First-principles data

As measured, LaCo2Si2 (I4/mmm) has a volume of 16.27 Å³/atom (diffraction). According to r2SCAN meta-GGA, ThCr2Si2-type LaCo₂Si₂ has a volume of 16.2 Å3/atom.

According to r2SCAN meta-GGA, CuCd2GaSe4 (I-42m) has a volume of 25.1 Å3/atom.

According to DFT (PBEsol), orthorhombic MgAlSi (Pnma) has a volume of 17.5 Å3/atom.

At the HSE06 hybrid DFT level, La8InGa7O24 (P-1) shows a volume of 12.1 Å3/atom.

According to r2SCAN+U, triclinic Ca₈La₈Fe₈Sn₇RuO₄₈ (P1) has a volume of 12.4 Å3/atom.

According to HSE06 hybrid DFT, monoclinic CsLiZn₃O₄ (Cm) has a volume of 13.3 Å3/atom.

According to r2SCAN meta-GGA, cubic boron antimonide (BSb) (F4̄3m) has a volume of 18.1 Å3/atom.

At the r2SCAN meta-GGA level, cubic Sr₂₄Hf₃GeO₃₂ (Pm3̄m) shows a volume of 17.2 Å3/atom.

At the r2SCAN meta-GGA level, triclinic Ag₁₆Hg₇PdGe₈O₃₂ (P1) shows a volume of 14.7 Å3/atom.

According to HSEsol, orthorhombic Cu₃TaTe₂Se₂ (Cmm2) has a volume of 24.2 Å3/atom.

At the r2SCAN meta-GGA level, rhombohedral Ti₂Ta₄Al₇ (R3̄m) shows a volume of 16.2 Å3/atom.

At the r2SCAN meta-GGA level, triclinic AgAl₇W₁₂O₄₈ (P1) (nonmagnetic calculation) shows a volume of 15.3 Å3/atom.

According to rev-vdW-DF2, InSbS3 (Cmc21) has a volume of 23.9 Å3/atom.

Experiment gives (N3S4)(NO3) (P21/c) a volume of 16.30 Å³/atom (diffraction). At the r2SCAN+rVV10 level, (N3S4)(NO3) (P21/c) shows a volume of 15.6 Å3/atom.

At the r2SCAN+rVV10 level, SrPdGe3 (I4mm) shows a volume of 20.4 Å3/atom.

At the r2SCAN+rVV10 level, rhombohedral CaBi₂Te₄ (R3̄m) shows a volume of 34.5 Å3/atom.

According to r2SCAN+rVV10, tetragonal ErAgSb₂ (P4/nmm) has a volume of 23.7 Å3/atom.

According to r2SCAN meta-GGA, ZrCu2Cd (Fm-3m) has a volume of 16.0 Å3/atom.

As measured, RuP4 (P-1) has a volume of 15.44 Å³/atom (diffraction). According to r2SCAN+rVV10, alpha-RuP4 (P21/c) has a volume of 15.4 Å3/atom.

According to r2SCAN meta-GGA, monoclinic Zr₃PdGa₃ (C2/m) has a volume of 18.5 Å3/atom.

At the r2SCAN meta-GGA level, hexagonal Sc₆FeAl₂ (P6̄2m) shows a volume of 21.2 Å3/atom.

According to r2SCAN meta-GGA, SmPtGe2 (Immm) has a volume of 19.8 Å3/atom.

At the r2SCAN+U level, Cr6O11 (P-1) shows a volume of 9.6 Å3/atom.

At the r2SCANh level, orthorhombic Mg₄₀Zn₇SnN₃₂ (Imm2) shows a volume of 12.2 Å3/atom.